First-principles data

Task: estimate the optB86b-vdW result for Ir2CdGa [P4/mmm].
Answer: calculated energy band gap 0.0 eV

Q: What does mBEEF give for 2H-molybdenum ditelluride (-1.5% uniaxial strain along [0001], other dimensions held)?
A: The calculated energy band gap is 0.9 eV.
As measured, unstrained MoTe2 (P63/mmc) has a band gap of 1.0 eV (indirect, bulk).

Q: What does HSE06 give for CsNaHgS2 [I-4m2]?
A: The calculated energy band gap is 1.8 eV.

Task: estimate the PBEsol result for ZnScSe2 [P4/mmm] (on the lattice of MgScSe2).
Answer: calculated energy band gap 0.0 eV

Task: estimate the HSE06 result for La6Al2O [Fm-3m].
Answer: calculated energy band gap 0.0 eV

Task: estimate the r2SCAN+D4 result for Ga4BAs5 [I-4m2] (-1% uniaxial strain along [100]).
Answer: calculated energy band gap 0.8 eV

Task: estimate the DD-r2SCANH result for K3TaSeTe3 [R3m] (+1.6% uniaxial strain along [1-100]).
Answer: calculated energy band gap 2.8 eV

Q: What does HSE06 give for AlGa3O6 [Pc]?
A: The calculated energy band gap is 4.9 eV.
Experimentally, Al0.5Ga1.5O3 (alloy, monoclinic beta, C2/m) has a band gap of 5.15 eV (film, XPS energy loss onset).